DFT results

According to DFT (LDA), Al2AsN (P4/mmm) has a volume per atom of 13 Å3/atom.
At the DFT-r2SCAN level, Hf2TaNb2C5 (C2/m) shows a volume per atom of 12 Å3/atom.
Experiment gives CoPt (P4/mmm) a volume of 13.34 Å³/atom (diffraction). At the DFT-r2SCAN level, Bh CoPt shows a volume per atom of 13 Å3/atom.
At the DFT-r2SCAN level, ordered ZnSe0.5S0.5 (P-4m2) shows a volume per atom of 21 Å3/atom.
In the lab, Te (P3221) shows a volume of 33.77 Å³/atom (diffraction). According to PET-OMAD-S (machine-learned potential), Te (C2) has a volume per atom of 32 Å3/atom.
According to PET-OMat-S+D3(BJ) (machine-learned potential), ordered Cd0.5Hg0.5BeS2 (P3m1) has a volume per atom of 19 Å3/atom.
At the MACE-MPA-0 (machine-learned potential) level, Y2SSe2 (P-6m2) shows a volume per atom of 30 Å3/atom.
At the PET-MAD-S 1.6 (machine-learned potential) level, TaW (Cmm2) shows a volume per atom of 17 Å3/atom.
At the AM05 level, LiMgOs2O6 (R32) shows a volume per atom of 10 Å3/atom.
According to MACE-MPA-0 (machine-learned potential), LiScO2 (P41212) has a volume per atom of 13 Å3/atom.
According to DFT-PBE, AlBSb2 (P-4m2) has a volume per atom of 24 Å3/atom.
Experiment gives CrSb (P63/mmc) a volume of 19.88 Å³/atom (diffraction). At the DFT (LDA) level, NiAs-type CrSb shows a volume per atom of 18 Å3/atom.